Calculated properties

Ba2InSbSe5 (space group Cmc21) (on the r2SCAN+rVV10 structure) was studied in PBE0, where its calculated least direct gap equals 2.65 eV.
Experimentally, GeP (C2/m) has a band gap of 0.9 eV. Within PBE0, monoclinic germanium phosphide (remark: it relaxed far from the starting structure) is found to have a calculated least direct gap of 2.77 eV.
In experiments on LaRhO3 (Pnma), the band gap is 1.35 eV. Within G₀W₀@HSE06, orthorhombic lanthanum rhodate (on the r2SCAN structure) is found to have a calculated least direct gap of 2.46 eV.
When PbTe (Fm-3m) is measured, the smallest direct gap is 0.32 eV (rocksalt, 300 K). Within r2SCAN0, rock-salt lead telluride (on the r2SCAN+rVV10 structure) is found to have a calculated least direct gap of 1.90 eV.
Measurements on BaCu2GeS4 (P3121) find a band gap of 2.47 eV (powder). Within CAM-B3LYP, BaCu2GeS4 (space group P3121) (on the r2SCAN structure) is found to have a calculated least direct gap of 5.14 eV.
NbBr5 (space group P-1) (on the r2SCAN+rVV10 structure) was studied in r2SCAN0, where its calculated least direct gap equals 3.40 eV.
Measurements on Sn3N4 (Fd-3m) find a band gap of 1.55 eV (γ, spinel). Within r2SCAN+rVV10, corrected for spin-orbit coupling, spinel Sn3N4 (space group Fd-3m) is found to have a calculated least direct gap of 0.97 eV.
Within r2SCAN0, CsCdAuS2 (space group Cmme) is found to have a calculated least direct gap of 4.42 eV.
When NaSc(SeO3)2 (Pnma) is measured, the optical gap is 5.5 eV (298 K, UV-vis diffuse reflectance). NaSc(SeO3)2 (space group Pnma) (on the r2SCAN structure) was studied in G₀W₀@r2SCAN, where its calculated least direct gap equals 6.64 eV.
sodium oxide (Na2O) (space group Fm-3m) was studied in r2SCANh, where its calculated least direct gap equals 3.41 eV.
gallium tribromide (GaBr3) (space group P2_1/c) was studied in r2SCANh, where its calculated least direct gap equals 4.62 eV.
When LaCuOS (P4/nmm) is measured, the band gap is 3.14 eV (tetragonal, direct). lanthanum copper oxysulfide (LaCuOS) (space group P4/nmm) was studied in B3LYP, where its calculated least direct gap equals 3.21 eV.
Measurements on BiOBr (P4/nmm) find a smallest direct gap of 3.0 eV (293 K, optical absorption). Within LAK, tetragonal bismuth oxybromide (on the r2SCAN+rVV10 structure) is found to have a calculated least direct gap of 3.04 eV.
Experiment gives YVO4 (I41/amd) a band gap of 3.8 eV (zircon, single crystal, optical absorption and reflectance). Within DFT-PBEsol, YVO4 (space group I41/amd) is found to have a calculated least direct gap of 2.93 eV.
Within B3LYP, andradite (Ca3Fe2Si3O12) is found to have a calculated least direct gap of 3.85 eV.
When DyFeO3 (Pnma) is measured, the band gap is 2.1 eV (nanostructure). orthorhombic dysprosium orthoferrite was studied in DFT-PBEsol (remark: 4f levels left out), where its calculated least direct gap equals 0.34 eV.
Within SCAN, sodium triborate (NaB3O5) (space group P2_1/c) is found to have a calculated least direct gap of 5.94 eV.
rock-salt manganese(II) oxide (on the r2SCAN+U structure) was studied in TASK, where its calculated least direct gap equals 3.40 eV.
Within HSEsol, samarium chromite (SmCrO3) (space group Pnma) (remark: 4f levels left out) is found to have a calculated least direct gap of 4.36 eV.
Within r2SCAN+D4, coulsonite (FeV2O4) is found to have a calculated least direct gap of 0.46 eV.
In the lab, CaCl2 (Pnnm) shows a band gap of 10.5 eV (single crystal, XPS and quantum yield). Within r2SCAN0, hydrophilite (calcium chloride) is found to have a calculated least direct gap of 8.14 eV.
Within BLYP, BaSm2CuO5 (space group Pnma) (remark: 4f levels left out) is found to have a calculated least direct gap of 0.85 eV.
As measured, SrBi2Nb2O9 (Cmc21) has a band gap of 3.43 eV (orthorhombic). strontium bismuth niobate (SrBi2Nb2O9) (space group Cmc2_1) was studied in hybrid DFT (HSE06), where its calculated least direct gap equals 3.77 eV.
When OsSi (P213) is measured, the band gap is 0.34 eV (cubic). Within r2SCAN0, FeSi-type OsSi (space group P213) is found to have a calculated least direct gap of 1.98 eV.
Within B3LYP, La3CuO2S3 (space group Pnma) is found to have a calculated least direct gap of 2.41 eV.
As measured, SiP (Cmc21) has a band gap of 1.71 eV. orthorhombic silicon phosphide was studied in BEEF-vdW, where its calculated least direct gap equals 1.75 eV.
Measurements on Na2ZnGe2S6 (Cc) find a band gap of 3.25 eV. Within DFT (r2SCAN), Na2ZnGe2S6 (space group Cc) is found to have a calculated least direct gap of 2.80 eV.
Experiment gives KSb5S8 (Pc) an optical gap of 1.82 eV (crystalline). KSb5S8 (space group Pc) was studied in HSE06+D3, where its calculated least direct gap equals 2.10 eV.
lithium iron phosphate (LiFePO4) (space group Pnma) was studied in HSEsol, where its calculated least direct gap equals 3.99 eV.
Ba2V2Te2O11 (space group P2_1/m) was studied in PBE+U, where its calculated least direct gap equals 3.31 eV.
When AgAlSe2 (I-42d) is measured, the band gap is 2.55 eV. Within RPBE, chalcopyrite silver aluminum selenide is found to have a calculated least direct gap of 1.19 eV.
Within vdW-DF2, potassium hydroxide (KOH) (space group P2_1/c) is found to have a calculated least direct gap of 3.52 eV.